Calculated properties

- CaAlGe (I41md): r2SCAN meta-GGA calculated bandgap 0.00 eV
- GaBiO3 (P4mm, No. 99): r2SCAN meta-GGA calculated bandgap 2.30 eV
- W2VCrO8 (Cmmm, No. 65): r2SCAN+U calculated bandgap 0.59 eV
- nevskite (bismuth monoselenide) (P-3m1, No. 164): HSE06 hybrid DFT calculated bandgap 0.00 eV
- rubidium thiocyanate (R3m, No. 160): r2SCAN meta-GGA calculated bandgap 4.45 eV
- barium zinc tantalate (P-3m1, No. 164): DD-r2SCANH with spin-orbit coupling calculated bandgap 5.77 eV
- lithium disulfide (I4/mcm, No. 140): r2SCANh calculated bandgap 2.54 eV
- Li2Tl2SnTe4 (Fmm2): GW (G0W0 from HSE06) calculated bandgap 1.57 eV
- delafossite CuTaN2 (R-3m): HSE06 hybrid DFT calculated bandgap 1.62 eV [lab value: band gap = 1.5 eV (delafossite, powder, diffuse reflectance)]
- SiH4F2·H2O (P2_1, No. 4): r2SCAN+D4 calculated bandgap 6.44 eV
- HgBiOBr2 (C2/m, No. 12): HSE06 hybrid DFT calculated bandgap 2.81 eV
- Ga5Fe2 (P4/mbm, No. 127): r2SCAN meta-GGA calculated bandgap 0.00 eV
- CaSi2CN2 (Cc): HSE06 hybrid DFT calculated bandgap 3.62 eV
- PtNa2S2 (Cmc2_1, No. 36): r2SCANh calculated bandgap 2.11 eV
- NiSiP (P2_13, No. 198): DFT (PBE) calculated bandgap 0.00 eV
- Tl3NaF6 (Fm-3m, No. 225): HSE06 hybrid DFT calculated bandgap 4.87 eV
- AlNi6Mn (P4/mmm, No. 123): r2SCAN meta-GGA calculated bandgap 0.00 eV
- Sr3Ni4Pt2Zn6 (I4/mmm): r2SCAN+rVV10 calculated bandgap 0.00 eV
- fcc iridium (Fm-3m, No. 225): DFT (PBE) calculated bandgap 0.00 eV [lab value: band gap = 0 eV (fcc, a metal, no gap)]
- indium selenide bromide (R3m, No. 160), start: r²SCAN: GW (G0W0 from r2SCAN) calculated bandgap 2.81 eV
- Co3Na5O8 (P1, No. 1): r2SCAN+U calculated bandgap 0.81 eV
- barium nickel fluoride (Cmc2_1, No. 36): r2SCAN+rVV10 calculated bandgap 3.21 eV
- Ta2Hf3Ca2O13 (P1, No. 1): HSE06 hybrid DFT calculated bandgap 5.28 eV
- Au3Li2Na3O4 (P1, No. 1): r2SCAN meta-GGA calculated bandgap 2.15 eV
- KAuI3 (C2/m): DFT (PBE) calculated bandgap 0.78 eV
- ReW (Pm-3m, No. 221): r2SCAN meta-GGA calculated bandgap 0.00 eV
- BP3N6 (P2_1, No. 4): r2SCAN meta-GGA calculated bandgap 3.51 eV
- Cd2CaAsP (P3m1, No. 156): DD-RSH-CAM with spin-orbit coupling calculated bandgap 1.26 eV
- HgRbCs2F5 (Pmc2_1, No. 26): HSE06 hybrid DFT calculated bandgap 3.62 eV
- AlLaKF7 (P2_1/c, No. 14), NM calculation: r2SCANh calculated bandgap 8.88 eV
- Rb2OsNbO6 (R-3m): r2SCAN meta-GGA calculated bandgap 0.14 eV
- K2TeSe3 (P-3): r2SCAN+rVV10 calculated bandgap 2.32 eV